Simulation summary

H₂CdGeO₄ [Pm, #6] ((001)-plane biaxial strain: +0.5%) was studied in MACE-MPA-0 (machine-learned potential), where its atomic volume equals 9.5 Å³ per atom.
Within MACE-MPA-0 (machine-learned potential), Rb₂CuSbCl₆ [P3̄m1, #164] is found to have an atomic volume of 30.0 Å³ per atom.
Experiment gives unstrained Cu3AsS4 (Pmn21) a volume of 18.37 Å³/atom (diffraction). Within PET-OMat-S (machine-learned potential), Cu₃AsS₄ [Pmn2₁, #31] ((001)-plane biaxial strain: +0.5%) is found to have an atomic volume of 18.7 Å³ per atom.
When P (Cmce) is measured, the volume is 19.03 Å³/atom (293 K, diffraction). P [Cmce] was studied in PBE+D4, where its atomic volume equals 17.7 Å³ per atom.